First-principles data

tetragonal Sc$_4$Ac$_2$O$_8$IBr (space group I4/mmm, No. 139) by MACE-MPA-0+D3(BJ) (machine-learned potential) -> energy of formation -3.2 eV/atom
beta-Al2TiO5 (space group Cmcm), +2% uniaxial strain along [001] by hybrid DFT (HSE06) -> calculated band gap 4.8 eV
hexagonal Nb-Cu compound Nb$_2$Cu (space group P6$_3$/mmc, No. 194), 20 GPa by hybrid DFT (HSE06) -> density of states within about 0.2 eV of the Fermi level 0.562 states/eV per atom
kesterite CdCu$_2$GeSe$_4$ by PET-OMAD-S (machine-learned potential) -> volume 23 Å³/atom
cubic Mo$_2$AuSe$_4$ (molybdenum gold selenide) (space group Fd$\bar{3}$m, No. 227) by DFT (r2SCAN) (remark: not the ground state) -> bulk modulus 83 GPa
FePdS2 (space group P-6m2) by DFT-PBEsol (remark: doubtful) -> net moment 0.3 μB/atom
triclinic BaGe$_7$P$_{10}$ (space group P1, No. 1) by PET-MAD-S 1.6+D3(BJ) (machine-learned potential) (remark: without LO-TO splitting) -> top optical phonon 394 cm-1
tetragonal Hf$_4$CP (space group I4$_1$md, No. 109) by SevenNet-0 (machine-learned potential) (remark: without LO-TO splitting) -> top optical phonon 559 cm-1
β-PbO (space group Pbcm, No. 57), under uniaxial strain of +1.6% in the [001] direction by CAM-B3LYP -> calculated smallest direct gap 6.308 eV; vs experimental value: unstrained PbO (P4/nmm): smallest direct gap = 2.84 eV (300 K, optical absorption)
monoclinic CoAsO$_4$ (space group P2/m, No. 10) by r2SCAN+rVV10 -> mean electron mass 1.06 m_e
As2TeSeBr2 (space group Pm), Pm order with 62% unlike pairs by DFT (LDA) (remark: doubtful: it includes the strain energy of another functional's geometry) -> energy relative to the Pm order with 46% unlike pairs 148.3 meV/atom
orthorhombic Zr$_4$N$_3$ (zirconium nitride) (space group Cmmm, No. 65), biaxially strained by +2.4% in the (001) plane by hybrid DFT (HSE06) -> density of states within about 0.2 eV of the Fermi level 0.336 states/eV per atom
SnO (space group Pmn21) by B1WC -> calculated band gap 2.2 eV; vs experimental value: SnO (P4/nmm): band gap = 0.7 eV
orthorhombic Nb-Pt-Ni compound Nb$_2$PtNi$_3$ (space group Pmm2, No. 25) by DFT-PBEsol -> density of states within about 0.2 eV of the Fermi level 0.712 states/eV per atom
Ba2Sr2Zn (space group I4/mmm), +2.25% uniaxial strain along [100] by OFR2 -> density of states within about 0.2 eV of the Fermi level 1.245 states/eV per atom
orthorhombic KUCuS$_3$ (potassium uranium copper sulfide) (space group Cmcm, No. 63), under uniaxial strain of +1.5% in the [001] direction by DFT-PBEsol -> density of states within about 0.4 eV of the Fermi level 0.958 states/eV per atom, spin polarisation near the Fermi level 97.42 %, largest spin moment on one atom 1.786 μB, energy relative to the unstrained cell 1.724 meV/atom, uniaxial stress, positive in tension 1.627 GPa
rhombohedral Hf-W compound Hf$_5$W$_2$ (space group R$\bar{3}$m, No. 166) by DFT (r2SCAN) (remark: doubtful: the cells may differ in a second way, such as a distortion that only some of them made, so their differences needn't come from the stated change) -> density of states within about 0.2 eV of the Fermi level 1.330 states/eV per atom, elastic constant C11 164.5 GPa, elastic constant C12 108.7 GPa, elastic constant C13 85.21 GPa, elastic constant C33 179.0 GPa, elastic constant C44 30.55 GPa
cubic V-Co-Mg compound V$_2$CoMg (space group F$\bar{4}$3m, No. 216) by DFT-PBEsol -> energy of formation 0.3 eV/atom
tetragonal Ca-Ag-Bi compound CaAgBi (space group P4/nmm, No. 129) by DFT-PBEsol -> elastic constant C33 79.12 GPa, elastic constant C44 16.56 GPa, Poisson's ratio (Hill average) 0.312, longitudinal speed of sound in a polycrystal 3.137 km/s, transverse speed of sound in a polycrystal 1.639 km/s, elastic Debye temperature 184.4 K; vs experimental value: CaAgBi (P63mc): Debye temperature = 185 K (single crystal, calorimetric, low-temperature Cp/T fit with T^3 and T^5 terms)
tetragonal U-Ni-Ga compound UNiGa$_5$ (space group P4/mmm, No. 123) by DFT (LDA) (remark: not the ground state) -> volume 16 Å³/atom; vs experimental value: volume = 17.32 Å³/atom (diffraction)
cubic LiZrRhGe (lithium zirconium rhodium germanide) (space group F$\bar{4}$3m, No. 216) by DFT-PBEsol -> hole mass (harmonic mean over directions) 0.918 m_e, shear modulus (Hill average) 71.17 GPa, Young's modulus (Hill average) 184.1 GPa, elastic constant C11 205.8 GPa, elastic constant C12 119.8 GPa
Cr3Si-type PtNb$_3$, biaxially strained by -3% in the (110) plane by DFT (r2SCAN) -> density 11.74 g/cm³, mean distance to the nearest neighbour 2.623 Å, shortest distance from Pt to its first shell of neighbours 2.824 Å, longest distance from Pt to its first shell of neighbours 2.942 Å, strain normal to the (110) plane 3.030 %; vs experimental value: unstrained PtNb3 (Pm-3n): density = 11.5 g/cm³
triclinic C$_{18}$H$_{14}$O$_2$Se$_2$ (space group P$\bar{1}$, No. 2), biaxially strained by +1.5% in the (001) plane by HSE06+D3 -> calculated band gap 1.4 eV
rhombohedral FeBi$_2$PbO$_6$ (iron bismuth lead oxide) (space group R3, No. 146) by hybrid DFT (HSE06) -> largest spin moment on one atom 2.026 μB